DFT results

crystal & symmetry & case & expt. & functional & result \\
\hline
Pb3S2Se & Immm & (010) surface, 9.0 Å film & - & DFT (LDA) & EA 3.9 eV \\
(11-20) ordered GaP$_{0.5}$As$_{0.5}$ surface & P3m1 & 5.9 Å film & bulk GaP0.5As0.5 (alloy, F-43m): band gap 2.0 eV (300 K) & DFT (LDA) & calculated energy band gap 0.8 eV \\
Ir-Cu-Al compound IrCuAl$_{4}$ & I422 & neutral Cu vacancy defect ($\mathrm{Vac_{Cu}}$), 24-atom cell, from the pure elements & - & DFT-PBEsol & formation energy 1.1 eV \\
ordered Hf$_{0.75}$Zr$_{0.25}$S$_{1.25}$Se$_{0.75}$ & Pm & - & - & rev-vdW-DF2 & hole effective mass (harmonic mean over directions) 0.289 m_0 \\